Simulation summary

[PBE+D3(BJ)] MoW3S4Se4 (space group No. 156), ε_biax = -1% in the (0001) plane: hole effective mass mh* harmonically averaged over directions = 0.818 m_e, strain energy = 3.344 meV atom⁻¹, mean in-plane stress (negative in compression) = -2.743 GPa
[GFN1-xTB (tight binding)] Ge5Sn (space group Imm2): mean atomic volume = 25 Å³ per atom
[Stillinger-Weber (force field)] WSSe, sheet, +1.6% biaxial strain in its plane: strain energy = 7.030 meV atom⁻¹, mean normal membrane stress (tension positive) = 2.276 N/m
[HSE06@PBE] PbO, 2D sheet: calculated lowest direct bandgap = 3.411 eV
[DFT (PBEsol)] Ge3Si3N8 (space group No. 146) (remark: without LO-TO splitting): highest Γ-point phonon frequency = 902 1/cm
[SevenNet-0 (machine-learned potential)] Co4NiAl5 (space group P4/m): bulk modulus B0 = 182 GPa
[DFT (PBEsol)] CaH12O6Br2 (space group P321), -0.5% uniaxial strain along [0001]: strain energy = 0.064 meV atom⁻¹, σ (uniaxial, tension positive) = -0.146 GPa
[DFT (PBEsol)] V2O2Se (space group No. 109), in the unit cell of V2O2Te: average distance from each atom to its closest neighbor = 1.982 Å, average distance from the Se site to its 2 nearest neighbors = 2.399 Å
[DFT (r2SCAN)] FeKAsO4 (space group No. 19): magnetic moment = 0.0 μB/atom
[DFT (PBEsol)] rutile TaO2 (space group P42/mnm): DOS near EF (about ±0.2 eV) = 0.423 states/eV per atom
[DFT (PBE)] ZrS2, sheet: E_vac − E_CBM = 5.4 eV
[DFT (PBEsol)] BiPO4 (space group Cmcm): a-axis length = 6.995 Å, lattice parameter b = 6.340 Å, unit-cell edge length c = 7.186 Å, mass density = 6.335 g/cm^3, average distance from each atom to its closest neighbor = 1.688 Å, shortest bond length from Bi to its first coordination sphere = 2.400 Å [experiment: BiPO4 (P21/m): density = 6.323 g/cm³]
[DFT (r2SCAN)] Pt: mean atomic volume = 15 Å³ per atom [experiment: volume = 15.09 Å³/atom (diffraction)]
[DFT (PBEsol)] TaW2Ge3Si3 (space group I4mm): mean atomic volume = 14 Å³ per atom
[GW (G₀W₀@PBEsol)] α-NaAlO2 (space group R-3m), -2.4% biaxial strain in the (0001) plane: calculated band-gap energy = 7.7 eV
[r2SCAN+D3(BJ)-ATM] 10H-ZnS: me* = 0.20 m_e [experiment: ZnS (F-43m): electron mass = 0.2 m_e (infrared cyclotron resonance in pulsed fields)]
[DFT (PBEsol)] CdPbS2 (space group No. 123), in the unit cell of SnCdS2: bulk modulus B0 = 85 GPa
[DFT (PBE)] CsH2SbO4 (space group P21), -0.75% biaxial strain in the (001) plane: mean atomic volume = 18 Å³ per atom
[MACE-MPA-0 (machine-learned potential)] Zn5S3Se2 (space group No. 160), +3% (10-10) biaxial strain, out-of-plane dimension fixed: strain energy = 16.73 meV atom⁻¹, mean in-plane stress (negative in compression) = 3.853 GPa
[DFT (PBE)] TiHfO4 (space group No. 4): calculated band-gap energy = 2.5 eV [experiment: TiHfO4 (orthorhombic, Pbcn): optical gap = 3.42 eV (film, annealed, indirect allowed transition, XPS Hf:Ti 0.38:0.62, optical absorption)]
[DFT (r2SCAN)] rhombohedral GeTe, ε_biax = -0.8% in the (11-20) plane (remark: without LO-TO splitting): highest Γ-point phonon frequency = 156 1/cm [experiment: unstrained GeTe (rhombohedral, R3m): highest zone-centre phonon = 140 cm⁻¹ (A1 mode, Raman)]
[DFT (r2SCAN)] Pt2Mn3Mo3 (space group No. 187): DOS near EF (about ±0.2 eV) = 0.898 states/eV per atom
[PBE+U] TaTiPb2O6 (space group No. 123): mean atomic volume = 13 Å³ per atom
[DFT (PBEsol)] Ge3SiO8 (space group No. 65), ε_biax = +3% in the (001) plane: a-axis length = 6.347 Å, lattice parameter b = 6.371 Å, unit-cell edge length c = 5.586 Å, mass density = 5.498 g/cm^3, average distance from each atom to its closest neighbor = 1.834 Å, shortest bond length from Ge to its first coordination sphere = 1.867 Å